{"compound": "LiEuAs", "space_group": "P-62m", "method": "DFT (r2SCAN)", "volume per atom [A^3/atom]": 22.5}
{"compound": "CaLaCuS3", "space_group": "Pmmn", "method": "hybrid DFT (HSE06)", "computed minimum vertical gap between the valence and conduction bands [eV]": 0.82}
{"compound": "tetragonal MoO5P", "space_group": "P4/n, No. 85", "method": "r²SCAN+U", "remark": "the magnetic order is undecided", "largest atom-resolved magnetic moment [μ_B]": 0.43, "magnetization [T]": 0.14, "min(E_non-FM) − EFM [meV per magnetic atom]": 0.0}
{"compound": "Hf2Ta2TeSe", "space_group": "Pmma", "method": "DFT (PBE)", "E_f [eV/atom]": -0.60}
{"compound": "hexagonal PdZrGe", "space_group": "P-62m, No. 189", "method": "DFT (r2SCAN)", "shear elastic modulus [GPa]": 68.2, "tensile modulus [GPa]": 179}
{"compound": "monoclinic CuCaGe2O6", "space_group": "C2/c, No. 15", "method": "r²SCAN+rVV10", "largest atom-resolved magnetic moment [μ_B]": 0.71, "magnetization [T]": 0.00, "min(E_non-FM) − EFM [meV per magnetic atom]": -4}
{"compound": "HfGeSe", "space_group": "P4/nmm", "method": "DFT (PBE)", "volume per atom [A^3/atom]": 19.1, "measured": "volume 18.61 Å³/atom (diffraction)"}
{"compound": "Si3(NH3)Cl11N", "space_group": "R3", "method": "r²SCAN+D4", "density [g/cc]": 1.62}
{"compound": "rhombohedral Tl3CsF4", "space_group": "R3m, No. 160", "method": "DFT (r2SCAN)", "density [g/cc]": 6.95, "cohesive energy (E_coh) [eV/atom]": 3.41}
{"compound": "thortveitite (scandium disilicate)", "space_group": "C2/m, No. 12", "method": "DFT (r2SCAN)", "bulk modulus B0 [GPa]": 173}
{"compound": "monoclinic ReCa2NaH6", "space_group": "P21/c, No. 14", "method": "DFT (r2SCAN)", "E_f [eV/atom]": -0.48}
{"compound": "monoclinic Rh3Er2SiH2", "space_group": "Cm, No. 8", "method": "DFT (r2SCAN)", "E_f [eV/atom]": -0.82}